Computed values

crystal & symmetry & system & method & remark & result & experiment \\
\hline
BeCd$_{2}$Se$_{5}$Zn$_{2}$ & Imm2, no. 44 & - & DFT-r2SCAN & - & ΔE$_{f}$ -0.8 eV atom⁻¹ & - \\
CoSi$_{2}$WZr & I-4m2, no. 119 & - & BEEF-vdW & without LO-TO splitting & ω$_{max}$(Γ) 507 cm⁻¹ & - \\
Mg$_{2}$Si$_{2}$Y & P4/mmm, no. 123 & - & DFT-r2SCAN & - & mean density of states in a window of roughly ±0.2 eV centred on E$_{F}$ 0.314 states/eV per atom & - \\
C$_{4}$SiTaV$_{2}$ & P3m1, no. 156 & - & DFT (LDA) & - & calculated energy gap 0.0 eV & - \\
Pb$_{5}$SrTe$_{6}$ & C2/m, no. 12 & under biaxial strain of +3% in the (010) plane & DFT-PBEsol & doubtful & mean clamped-ion dielectric constant 20.20; long-wavelength index of refraction (isotropic average) 4.494 & - \\
Cs$_{3}$CuRb$_{2}$Sb$_{2}$ & R-3m, no. 166 & +4.5% shear, axes [0001] and [11-20] & GLLB-SC & - & calculated minimum direct band gap 2.990 eV & - \\
GeS$_{5}$SeSn$_{2}$ & P3m1, no. 156 & using the Sn$_{2}$PtS$_{5}$Se cell parameters & DFT-HSE06 & - & calculated minimum direct band gap 1.347 eV & - \\
CaIrRuGe2 & I-4m2 & - & DFT (LDA) & - & volume 17 Å^3/atom & - \\
BP & P-6m2 & - & r2SCAN+rVV10 & without LO-TO splitting & ω$_{max}$(Γ) 987 cm⁻¹ & BP (zinc blende, F-43m): highest zone-centre phonon 794 cm⁻¹ (300 K, Raman scattering) \\
BeCu2PbTe4 & I-4 & - & DFT-PBEsol & - & bulk modulus K 53 GPa & - \\
K2NiF4-type Ca$_{2}$O$_{4}$Si & I4/mmm, no. 139 & +1.5% shear, axes [001] and [100] & DFT-HSE06 & - & average nearest-neighbour interatomic distance 1.941 Å; smallest first-neighbour distance of silicon 1.783 Å; maximum first-shell bond length around silicon 1.801 Å & - \\
La$_{2}$O$_{6}$ScY & R3, no. 146 & - & DFT-r2SCAN & - & ΔE$_{f}$ -3.7 eV atom⁻¹ & - \\
Ge$_{10}$PbSn & Cm, no. 8 & - & DFT-HSE06 & - & calculated energy gap 0.0 eV & - \\
Cu$_{2}$Ga$_{2}$Sn & P-3m1, no. 164 & - & DFT-PBEsol & without LO-TO splitting & ω$_{max}$(Γ) 174 cm⁻¹ & - \\
BaGeSe$_{4}$Sr & Pm, no. 6 & - & GLLB-SC & - & directionally averaged hole effective mass (harmonic mean) 0.502 mₑ & - \\
MgS$_{2}$TeZn$_{2}$ & P3m1, no. 156 & - & mBEEF & - & volume 24 Å^3/atom & - \\